Calculated properties

Within DFT-PBEsol, a neutral Sb vacancy (next to 1 Se and 5 Te) in a sheet of Sb4SeTe5 (20-atom cell) (remark: doubtful) is found to have a WF of 5.14 eV.
Within DFT-PBEsol, the (10-10) surface plane of wurtzite zinc(II) sulfide (6.6 Å thick layer) is found to have an electron affinity of 3.60 eV. Measurements on ZnS (phase not stated) find an electron affinity of 3.9 eV (300 K).
Within HSE06@PBE, a free-standing 2D crystal of boron nitride (BN) (space group P-6m2) (thickness of 2 layers) is found to have a calculated band gap of 5.71 eV. When BN (P-6m2) is measured, the optical gap is 5.83 eV (film, 1 layer, UV-vis absorption).
Within DFT-PBEsol, the (100) surface plane of CsAg$_3$S$_2$ (space group C2/m) (14.6 Å thick layer) is found to have an electron affinity of 3.56 eV.
The (100) surface plane of Li$_2$VAlO$_4$ (space group Pmmn) (6.1 Å thick layer) was studied in DFT-PBEsol, where its electron affinity equals 2.41 eV.
The (110) surface plane of rock-salt magnesia (13.5 Å thick layer) was studied in SevenNet-l3i5+D3(BJ) (machine-learned potential), where its γ$_{surf}$ equals 2.63 J/m². Experimentally, MgO (Fm-3m) has a mean surface energy of 1 J/m² (298 K, in vacuum or inert gas).
Within DFT-PBE, the (100) surface of PbCaH4 (space group Pmn21) (9.0 Å film) is found to have an electron affinity of 2.35 eV.
A Pb atom occupying an Al lattice site in lithium aluminum disulfide (LiAlS$_2$) (space group R3m) (sublattice concentration 1/7) was studied in PBE0, where its calculated largest eigenvalue gap in the neighborhood of the Fermi level equals 1.788 eV, its calculated electronic gap between occupied and empty levels equals 1.655 eV, its total spin magnetic moment of the cell equals 1 Bohr magnetons and its highest spin magnetic moment among all atomic sites equals 0.295 Bohr magnetons.
Within DFT (r2SCAN), InB3N2P2 (space group Cm) is found to have a mean atomic volume of 13.1 Å³ per atom.
Within PET-OMat-S (machine-learned potential), Hf$_3$C$_2$N (space group I4/mmm) is found to have an enthalpy of formation of -1.33 eV/atom.
Within DFT-PBE, the (110) surface plane of fluorite-type cobalt disilicide (5.7 Å thick layer) is found to have a mean nearest-neighbour distance of 2.296 angstrom, an extent of the slab's atomic coordinates along the surface normal of 3.801 angstrom and a minimum atomic pair distance r$_{min}$ of 2.282 angstrom.
Within DFT (LDA), the (11-20) surface of Zn4SSe2Te (space group P3m1) (10.0 Å film) is found to have an ionization potential of 5.60 eV.
Within optB86b-vdW, the (11-20) surface plane of WC-type tantalum mononitride (7.3 Å thick layer) (remark: doubtful: it includes the strain energy of another functional's geometry) is found to have a γ$_{surf}$ of 3.59 J/m².
beta-trisilicon tetranitride was studied in hybrid DFT (HSE06), where its calculated largest eigenvalue gap in the neighborhood of the Fermi level equals 5.784 eV and its calculated electronic gap between occupied and empty levels equals 5.784 eV. As measured, Si3N4 (amorphous) has a band gap of 5.0 eV (stoichiometric).
ScTaMnCo (space group P4mm) was studied in SevenNet-0 (machine-learned potential) (remark: without LO-TO splitting), where its ω$_{max}$(Γ) equals 264 cm⁻¹.
A neutral Si vacancy (site 1 of 5) in GeSi$_7$ (space group Amm2) (32 atoms/cell) was studied in DFT-PBEsol, where its average displacement of first-nearest-neighbor atoms away from the defect site equals -0.572 angstrom and its max. displacement of host atoms equals 2.048 angstrom.